First-principles data

lithium metaarsenate [C2/c] / r2SCAN+rVV10 / volume: 11.3 Å3/atom [measured: volume = 11.80 Å³/atom (diffraction)]
LiSrBi [Pnma] / HSE06+D3 / volume: 26.6 Å3/atom
MgGeI<sub>4</sub> [C2/m] / HSE06+D3 / volume: 33.2 Å3/atom
Hg<sub>2</sub>Ti<sub>5</sub>N<sub>4</sub> [P-3m1] / DFT-r2SCAN / volume: 12.2 Å3/atom
ilmenite-type ZnGeO3 [R-3] / DFT-HSE06 / volume: 9.9 Å3/atom
L12 TaIr3 [Pm-3m] / DFT-PBE / volume: 15.1 Å3/atom [measured: volume = 14.67 Å³/atom (diffraction)]
Heusler Ni<sub>2</sub>ZrAl / DFT-r2SCAN / volume: 14.1 Å3/atom
tin dioxide [C2/m] / DFT-r2SCAN / volume: 12.8 Å3/atom [measured: SnO2 (P42/mnm): volume = 11.91 Å³/atom (diffraction)]
RbTl(IO<sub>3</sub>)<sub>2</sub> [R3m] / DFT-r2SCAN / volume: 18.6 Å3/atom
phosphorus oxynitride [P3<sub>2</sub>] / DFT-r2SCAN / volume: 11.2 Å3/atom
TaPtSi [Pnma] / r2SCAN+rVV10 / volume: 15.0 Å3/atom
LuFe<sub>2</sub>Si<sub>2</sub> [I4/mmm] / DFT-r2SCAN / volume: 15.0 Å3/atom
La<sub>2</sub>NiAl [Pm-3m] / DFT-r2SCAN / volume: 25.0 Å3/atom
Mn<sub>3</sub>Fe<sub>6</sub>Ga<sub>3</sub>Ge<sub>2</sub> [Amm2] / DFT-r2SCAN / volume: 13.1 Å3/atom
KY<sub>2</sub>AgS<sub>4</sub> [R3m] / DFT-r2SCAN / volume: 24.6 Å3/atom
CoIr6Al [Fm-3m] / DFT-r2SCAN / volume: 13.8 Å3/atom